crystal	space group	system	functional	remark	E_f [eV per atom]	measured
Ba2RuSnO6	P4/mmm	-	DFT-PBEsol	doubtful: it includes the strain energy of another functional's geometry	-2.08	-
trigonal SnZnO₂ (tin zinc oxide)	P3m1, no. 156	-	vdW-DF-cx	-	-1.35	-
Cs2Pb2Cl3Br3	P-4m2	-	DFT-PBEsol	-	-1.47	-
orthorhombic Sr₄BiSb (strontium bismuth antimonide)	Cmcm, no. 63	-	MACE-MPA-0 (machine-learned potential)	-	-0.79	-
orthorhombic Ni₃Pd₃Sn₂ intermetallic	Pmm2, no. 25	-	DFT-r2SCAN	doubtful: it includes the strain energy of another functional's geometry	-0.26	-
Fe2Ni2O	Cmmm	-	DFT-PBE	doubtful: it includes the strain energy of another functional's geometry	-0.25	-
orthorhombic CaSrSn₂O₆ (calcium strontium tin oxide)	Amm2, no. 38	-	DFT-PBEsol	-	-2.26	-
rhombohedral Zr₂Ta₃C₅ (zirconium tantalum carbide)	R-3m, no. 166	-	RPBE	doubtful: it includes the strain energy of another functional's geometry	-0.79	-
hexagonal YN (yttrium nitride)	P6₃/mmc, no. 194	initially NiAs-type	DFT-PBEsol	-	-1.52	YN (cubic, Fm-3m): formation enthalpy -299.2 kJ/mol (298 K)
monoclinic AgCu₅Sn₂ intermetallic	Pm, no. 6	-	optB88-vdW	doubtful: it includes the strain energy of another functional's geometry	0.18	-
tetragonal LaMnAl₂ intermetallic	P4/mmm, no. 123	-	DFT-PBEsol	-	-0.18	-
rhombohedral TiSiC₂	R3m, no. 160	-	DFT-PBEsol	doubtful: it includes the strain energy of another functional's geometry	-0.09	-
cubic BiCr₆SbO₁₂	F-43m, no. 216	-	PBE+U	-	-1.88	-
tetragonal Ba₂LaAu₃O₆ (barium lanthanum gold oxide)	P4/mmm, no. 123	-	MACE-MPA-0 (machine-learned potential)	-	-1.69	-
hexagonal SiGe	P6₃/mmc, no. 194	-	DFT-PBEsol	-	0.28	-
W2S3Se	P3m1	-	SevenNet-0 (machine-learned potential)	doubtful: it includes the strain energy of another functional's geometry	-0.79	-
monoclinic Mg₂CdZnS₄ (magnesium cadmium zinc sulfide)	Cm, no. 8	-	DFT (LDA)	-	-1.16	-
rhombohedral CuZnO₂ (copper zinc oxide)	R3m, no. 160	-	DFT-PBE	-	-0.90	-
hexagonal PtGe (platinum monogermanide)	P6₃mc, no. 186	-	vdW-DF-cx	-	-0.13	PtGe (Pnma): formation enthalpy -91 kJ/mol (by direct synthesis calorimetry)
trigonal WTiSe₂Te₂	P3m1, no. 156	-	r²SCAN+D3(BJ)	-	-0.62	-
rhombohedral Li₈WO₆ (lithium tungsten oxide)	R-3, no. 148	-	DFT (LDA)	-	-2.14	-
trigonal TiMoN₂ (titanium molybdenum nitride)	P3m1, no. 156	-	DFT-PBEsol	doubtful: it includes the strain energy of another functional's geometry	-0.93	-
trigonal Mo₂C (dimolybdenum carbide)	P-31m, no. 162	-	DFT-PBE	-	-0.17	Mo2C (phase not stated): formation enthalpy -0.158 eV/atom (298 K)
orthorhombic CdHg₂S₃ (cadmium mercury sulfide)	Imm2, no. 44	-	DFT-PBE	doubtful: it includes the strain energy of another functional's geometry	-0.33	-